Calculated properties

Crystal & Symmetry & Case & Theory & Remark & Result & experiment \\
\hline
TeSe & P63/mmc & - & PET-OMAD-S (machine-learned potential) & - & average volume per atom 25.3 Å3/atom & - \\
InRh$_2$Fe & P4/mmm, no. 123 & P4/mmm atomic arrangement with 33% mixed pairs & PET-OMat-S (machine-learned potential) & - & average volume per atom 15.2 Å3/atom & - \\
Al$_3$AuRh$_2$Hf$_3$ & P$\bar{6}$2m, no. 189 & - & SevenNet-0 (machine-learned potential) & doubtful: it relaxed to a cell whose proportions differ from the given one's by over 8% & Hill-averaged shear modulus G$_H$ 33.41 GPa; VRH Young's modulus 93.53 GPa; C11 213.2 GPa; C12 156.4 GPa; C13 132.2 GPa; C33 163.4 GPa & - \\
Cs2Hg2Se3 & C2/m & - & PBEsol & - & ΔE$_f$ -0.66 eV atom⁻¹ & - \\
Na6CrFeSi2C2O14 & Pm & +0.75% shear strain between [010] and [100] & HSE06 & not the ground state & maximum atom-resolved spin moment 4.129 μ_B; elastic strain energy 0.069 meV per atom; shear stress 0.268 GPa & - \\
IrRuCo$_8$ & P3m1, no. 156 & - & SevenNet-0 (machine-learned potential) & - & frequency of the lowest Γ-point optical mode (negative values denote imaginary frequencies) 27.33 cm^-1 & - \\
CuRu$_5$W$_2$ & Amm2, no. 38 & - & HSE06 & - & average volume per atom 13.6 Å3/atom & - \\
AuCo4NiSn2 & Amm2 & - & EV93 & - & magnetic moment per atom 0.53 Bohr magnetons per atom & - \\
MnPd3Ni12 & P4/mmm & - & WC & - & magnetic moment per atom 0.74 Bohr magnetons per atom & - \\
Kr & Fm$\bar{3}$m, no. 225 & - & rVV10 & - & average volume per atom 42.5 Å3/atom & - \\
NiRu$_9$ & P$\bar{6}$m2, no. 187 & - & PET-OMat-S (machine-learned potential) & - & frequency of the lowest Γ-point optical mode (negative values denote imaginary frequencies) 49.35 cm^-1 & - \\
Zn$_2$Pb$_3$S$_5$ & I$\bar{4}$m2, no. 119 & - & MS-PBEl & - & ΔE$_f$ -0.37 eV atom⁻¹ & - \\
In6GaBi & P4/mmm & +3% biaxial strain in the (100) plane & PBEsol & - & average DOS within approximately ±0.2 eV of the Fermi level 0.445 states/eV per atom; mean in-plane stress σ$_∥$ (positive = tensile) 0.700 GPa & - \\
Au2PbSb & P4/mmm & - & HSE06 & - & theoretical energy band gap 0.00 eV & - \\
ordered Hg$_{0.25}$Cd$_{0.75}$Se$_{0.5}$Te$_{0.5}$ & R3m, no. 160 & -3% (10$\bar{1}$0) biaxial strain & Stillinger-Weber (force field) & - & average volume per atom 29.6 Å3/atom & - \\
C$_4$H$_{21}$NO$_6$ & P2$_1$/m, no. 11 & - & TASK & - & theoretical E$_g$^dir 7.327 eV & - \\
Ga2Al4Sb3As3 & Cm & - & MACE-MPA-0 (machine-learned potential) & - & average volume per atom 26.6 Å3/atom & - \\
CdInTlGeTe$_4$ & I222, no. 23 & - & HSE06 & - & theoretical energy band gap 0.52 eV & - \\
ordered Mg$_{0.5}$Zn$_{0.5}$O & C2/m, no. 12 & external pressure of 4 GPa & HSE06 & - & theoretical energy band gap 4.07 eV & Mg0.5Zn0.5O (alloy): band gap 4.5 eV (film, metastable solid solution) \\
Rb$_2$Sn$_2$PBi & P3m1, no. 156 & - & HSE06 & doubtful: the gap is so narrow that the bands may be crossed or inverted & theoretical energy band gap 0.05 eV & - \\
Co$_4$NbHf$_5$ & P4/mmm, no. 123 & - & HSE06 & - & ΔE$_f$ -0.42 eV atom⁻¹ & - \\
wurtzite-derived orthorhombic SnZnN$_2$ & Pna2$_1$, no. 33 & - & r²SCAN+D3(BJ) & - & crystal density 6.585 g/cm3; average nearest-neighbor distance 2.044 Å; cell length a 5.835 Å; unit-cell parameter b 6.715 Å; lattice parameter c 5.461 Å; shortest Sn–X distance (X any atom) 2.055 Å & SnZnN2 (Pna21): a = 5.954 Å (film, synchrotron XRD, on the paper's own axes) \\
Ni$_5$Co & P$\bar{6}$2m, no. 189 & under biaxial strain of +2% in the (0001) plane, other dimensions fixed & PBEsol+DMFT & - & largest long-lived d-shell local moment in the paramagnetic state 1.340 μ_B; largest instantaneous d-shell magnetic moment 1.785 μ_B; quasiparticle mass enhancement factor m*/m$_b$ 2.604 & - \\
Ca2LaNaSe4 & Cmmm & - & PBEsol & - & ΔE$_f$ -1.87 eV atom⁻¹ & - \\
TiSi & Cmmm, no. 65 & - & LDA & - & average volume per atom 13.8 Å3/atom & - \\
Ni$_2$CoGe & P4/mmm, no. 123 & - & PBEsol & - & theoretical energy band gap 0.00 eV & - \\
H$_6$SeSBr$_2$ & R3m, no. 160 & -1% (0001) biaxial strain & sX-LDA & - & theoretical E$_g$^dir 5.146 eV & - \\
Ni$_5$Fe$_2$Cr & I4/mmm, no. 139 & -1% (001) biaxial strain & MEAM (force field) & - & elastic strain energy 1.841 meV per atom; mean in-plane stress σ$_∥$ (positive = tensile) -2.625 GPa & - \\
chalcopyrite AlCuSe$_2$ & I$\bar{4}$2d, no. 122 & - & vdW-DF3-opt2 & - & theoretical E$_g$^dir 0.923 eV & band gap 2.65 eV (chalcopyrite, 110 K, direct) \\
SnPbAl$_2$Rb$_2$ & P4mm, no. 99 & +2.25% [110]/[001] shear strain & r2SCAN & doubtful & average DOS within approximately ±0.2 eV of the Fermi level 0.161 states/eV per atom & - \\
Na$_2$CAs$_2$ & I4/mmm, no. 139 & - & PBEsol & - & ΔE$_f$ 0.29 eV atom⁻¹ & - \\
WNiSe$_4$ & P2/c, no. 13 & - & PBEsol+DMFT & - & largest long-lived d-shell local moment in the paramagnetic state 0.125 μ_B; largest instantaneous d-shell magnetic moment 0.960 μ_B; quasiparticle mass enhancement factor m*/m$_b$ 1.124 & - \\